DFT results

PBEsol gives GaAgRuTi (I4̄m2) (in the unit cell of TiRuAgAl) a C13 of 128.5 GPa, a C33 of 227.0 GPa, a C44 of 55.95 GPa, a ħω_p (directional average) of 4.446 eV, a bare in-plane plasma frequency ωp,ab of 4.605 eV and a Drude plasma energy ħω_p along the c axis of 4.108 eV.

PBEsol gives rhombohedral CuScO₂ (+3% (101̄0) biaxial strain, out-of-plane dimension fixed) a ⟨dNN⟩ of 1.934 Å, a minimum first-shell coordination distance d_min of Cu of 1.867 Å and a longest Cu–X distance (X = first-shell neighbor) of 1.867 Å.

GFN1-xTB (tight binding) predicts that ordered Ge₀.₂₅Si₀.₇₅ (P3m1) ((0001) in-plane biaxial strain of -0.8%) (remark: doubtful) has an electron band mass of 0.30 m_e.

PBE gives ordered HgSe₀.₅S₀.₅ (P4̄m2) an E_mix (ref. HgS and HgSe, both F4̄3m) of 4.969 meV atom⁻¹.

PBEsol predicts that Ti2AlC MAX phase (P63/mmc) (+1.5% biaxial strain in the (0001) plane) has a (0001) out-of-plane strain of -0.659 %.

PBEsol gives In₂RuLi (Fm3̄m) (remark: without LO-TO splitting) a highest-frequency Γ mode without LO–TO splitting of 347 cm-1.

MACE-MPA-0 (machine-learned potential) gives NbTiCN (P4/mmm) an E_f of -1.12 eV atom⁻¹.

EAM (force field) predicts that AuTa (Pm3̄m) has a volume of 18.4 Å^3/atom.

PBEsol predicts that magnesium germanium nitride (P3m1) ((0001) in-plane biaxial strain of -3%) has a C33 of 328.3 GPa, a C44 of 45.00 GPa, a strain energy of 23.49 meV atom⁻¹, an average in-plane stress (tensile positive) of -10.81 GPa, a Poisson's ratio from the Hill-averaged bulk and shear moduli of 0.310 and a polycrystalline longitudinal sound velocity of 7.625 km s⁻¹.

PBEsol predicts that AlBP₂ (R3m) ((112̄0) in-plane biaxial strain of -1.5%) has a polycrystalline longitudinal sound velocity of 8.956 km s⁻¹, a transverse sound velocity vt of the polycrystalline aggregate of 5.208 km s⁻¹ and a Debye temperature from elastic constants of 690.5 K.

PET-OMAD-S (machine-learned potential) predicts that perovskite potassium magnesium hydride has a K0 of 35 GPa.

vdW-DF-C09 gives rock-salt barium selenide (-0.5% [110] uniaxial strain) a volume of 35.3 Å^3/atom. As measured, unstrained BaSe (Fm-3m) has a volume of 35.94 Å³/atom (diffraction).

r2SCAN gives CsCl-type RuHf an E_f of -0.87 eV atom⁻¹. In the lab, it shows a formation enthalpy of -183.6 kJ/mol (calorimetry).

GFN1-xTB (tight binding) predicts that bcc tungsten ((111) in-plane biaxial strain of +2%) has a strain energy of 22.30 meV atom⁻¹ and an average in-plane stress (tensile positive) of 9.728 GPa.

r2SCAN gives Mg3ZnO4 (Pm-3m) (-3% biaxial strain in the (001) plane, other dimensions held) a strain energy of 26.00 meV atom⁻¹ and an average in-plane stress (tensile positive) of -15.30 GPa.

PET-MAD-S 1.6 (machine-learned potential) predicts that Ti₂WTa (Fm3̄m) has a C11 of 123.1 GPa, a C12 of 156.2 GPa and a C44 of 25.31 GPa.

PBEsol predicts that hexagonal sodium antimonide (P6₃/mmc) (remark: without LO-TO splitting) has a highest-frequency Γ mode without LO–TO splitting of 200 cm-1.

PBEsol predicts that HfNb2N3 (I4/mmm) has a D(E) averaged from about 0.2 eV below to about 0.2 eV above EF of 0.406 states/eV per atom, a ħω_p (directional average) of 8.329 eV, a bare in-plane plasma frequency ωp,ab of 9.742 eV, a Drude plasma energy ħω_p along the c axis of 4.277 eV, a ρ × λ (directional average) of 6.364 10⁻¹⁶ Ω m² and a ρλ figure of merit for basal-plane transport of 4.814 10⁻¹⁶ Ω m².

LDA gives MgTi₂ (P6₃/mmc) (remark: doubtful: it includes the strain energy of another functional's geometry) an E_f of 0.30 eV atom⁻¹.

PBEsol predicts that B₂AsSb (R3m) (-1.5% [0001] uniaxial strain) has a hole eff. mass (directional harmonic avg.) of 0.221 m_e, a Hill shear modulus of 102.6 GPa, a Hill Young's modulus EH of 241.5 GPa, a C11 of 264.0 GPa and a C12 of 53.60 GPa.

GFN1-xTB (tight binding) gives hcp titanium (under 10 GPa pressure) a volume of 17.2 Å^3/atom. Measurements on Ti (P63/mmc) at ambient pressure find a volume of 17.66 Å³/atom (diffraction).

r2SCAN gives TaHfC (P3m1) an E_f of -0.71 eV atom⁻¹.

r2SCAN predicts that CsCl-type PdCa (Pm-3m) has a volume of 21.5 Å^3/atom.

PBEsol predicts that Mo6SiGe (Pm-3) has a K0 of 263 GPa.